| Compound | Symmetry | Case | Functional | Remark | Volume per atom [Å³/atom] | experiment |
|---|---|---|---|---|---|---|
| MgHg5Se4Te2 | P3m1, no. 156 | (0001) in-plane biaxial strain of +1% | LC-ωPBE | - | 29.7 | - |
| VTiCN | R3m | at 7.5 GPa | HSE06 | - | 8.9 | - |
| InHCl | I4/mmm, no. 139 | at p = 2 GPa | r2SCAN | doubtful: two programs disagree under PBEsol | 21.8 | - |
| Cd3HgSn4S4 | Cm | -1% uniaxial strain along [001] | PBEsol | - | 24.1 | - |
| SrPtSb-type BaPtAs | - | - | PET-MAD-S 1.6 (machine-learned potential) | - | 26.0 | - |
| Ir4Cu | I4/m, no. 87 | - | r2SCAN | - | 13.8 | - |
| RuCo2Al3 | P4/mmm | - | r2SCAN+rVV10+SOC | - | 11.9 | - |
| Mg2Ag2Ga2Se3S3 | P1 | - | optPBE-vdW | - | 24.5 | - |
| YInOSe2 | P4/nmm | - | MS1 | - | 21.4 | - |
| Pt2Mo-type VNi2 | - | +2% axial strain in the [001] direction | PET-OMAD-S (machine-learned potential) | - | 11.1 | unstrained VNi2 (Immm): volume = 11.57 Å³/atom (diffraction) |
| Ta5Pt | C2/m, no. 12 | - | r2SCAN+SOC | - | 17.4 | - |
| Na2SnCl6 | P-31m | - | PBEsol | - | 25.2 | - |
| VHfTaC3 | Imm2, no. 44 | - | r2SCAN+SOC | - | 10.9 | - |
| Bi3SbSe2Te4 | Pm, no. 6 | - | PBEsol+D3(BJ) | - | 29.6 | - |
| HfTiMoPt | I4/mmm, no. 139 | - | HISS | - | 16.8 | - |
| BeAl2Te4 | I-4 | - | PET-OMat-S (machine-learned potential) | - | 29.5 | - |
| Au3Zn | P-6m2, no. 187 | - | r2SCAN | - | 16.8 | Au3Zn (Cmce): volume = 16.26 Å³/atom (diffraction) |
| tin monoxide (SnO) | Pca21, no. 29 | at p = 6 GPa | LDA | - | 14.8 | SnO (P4/nmm) at ambient pressure: volume = 17.48 Å³/atom (diffraction) |
| Li2SiSe3 | Cc | - | PBEsol | - | 22.4 | - |
| CaAgP | P63/mmc, no. 194 | - | HSE06 | - | 21.0 | CaAgP (P-62m): volume = 19.93 Å³/atom (diffraction) |
| SrSnP | P21/m, no. 11 | - | r2SCAN | - | 28.2 | - |
| SrRhGe3 | I4mm, no. 107 | - | AM05 | - | 19.8 | - |
| BaMg2As2 | I4/mmm, no. 139 | - | MACE-MPA-0 (machine-learned potential) | - | 26.4 | - |
| ZnTaF6 | P312 | - | r2SCAN | - | 12.7 | - |
| Fr2CsCuF6 | Fm-3m | - | PBEsol | - | 20.5 | - |
| RbInO2 | R-3m, no. 166 | -1.5% axial strain in the [0001] direction | PBEsol | - | 15.2 | - |
| La2YCl3 | C2/m | - | r2SCAN+D3(BJ) | - | 30.1 | - |
| L12 NiAu3 | - | - | PBEsol | - | 15.4 | - |
| MgZnRh2N2 | P4/mmm | - | HSE12s | - | 11.8 | - |
| LaAu2Zn3 | P6/mmm, no. 191 | - | SOGGA | - | 18.4 | - |
| zinc blende Sn0.5Ge0.5 | - | - | TM | - | 28.2 | - |
| ordered GaP0.5Sb0.5 | Pmc21, no. 26 | - | HSE06 | - | 24.3 | - |